First-principles data

Formula	Symmetry	System	Method	Remark	Result	experiment
Ta4Mo2Zn3Ga	Amm2	-	BLYP	-	density of states within about 0.4 eV of the Fermi level 0.482 states/eV per atom	-
In2Ga2P3As	Amm2	neutral In-on-P antisite (site 1 of 2), 32-atom cell, from the pure elements	r2SCAN+D3(BJ)-ATM	-	defect formation energy 2.65 eV	-
Cd3Zn3SSe5	P3m1	neutral Cd vacancy (site 3 of 3), 36-atom cell	DFT (LDA)	doubtful: the moment doesn't fit the electron count, so bands are partly filled on this k-mesh	net spin moment of the cell 0.751 μB; largest spin moment on one atom 0.066 μB	-
LiAg3Cl4 (100)	I-42m	slab thickness = 11.6 Å	HISS+SOC	-	calculated band gap 4.04 eV	-
Y6N5F	-	film, in (010) orientation,, t_film ≈ 10 Å, surface ∥ parent {110}_cubic	DFT (PBEsol)	-	work function 2.95 eV	-
rocksalt zirconium(IV) carbide	-	Nb-for-Zr substitution, sublattice concentration 1/16	DFT (PBEsol)	-	substitution energy 0.42 eV	-
BeHg3Te4	P-43m	-	DFT (PBEsol)	-	calculated gap between filled and empty levels 0.158 eV	-
B4P3As	I-42m	-	GFN1-xTB (tight binding)	doubtful	mean electron mass 0.45 m_e	-
Ba2Cu2Cr2TeS5	Pm	-	hybrid DFT (HSE06)	doubtful	hole mass (harmonic mean over directions) 0.996 m_e	-
Y6Sb2As3Te	P-1	-	optB88-vdW	-	density of states within about 0.4 eV of the Fermi level 0.221 states/eV per atom	-
2H-silver aluminium oxide	-	Ru-for-Ag substitution, sublattice concentration 1/8	DFT (PBEsol)	doubtful	calculated widest gap near the Fermi level 0.325 eV	AgAlO2 (Pna21): optical gap = 2.8 eV (give or take 0.1, at an unstated temperature, by diffuse reflectance, on a powder)
ZnGaNO	Pca21	Ge-for-Ga substitution, sublattice concentration 1/8	PET-OMAD-S+D3(BJ) (machine-learned potential)	-	substitution energy 0.85 eV	-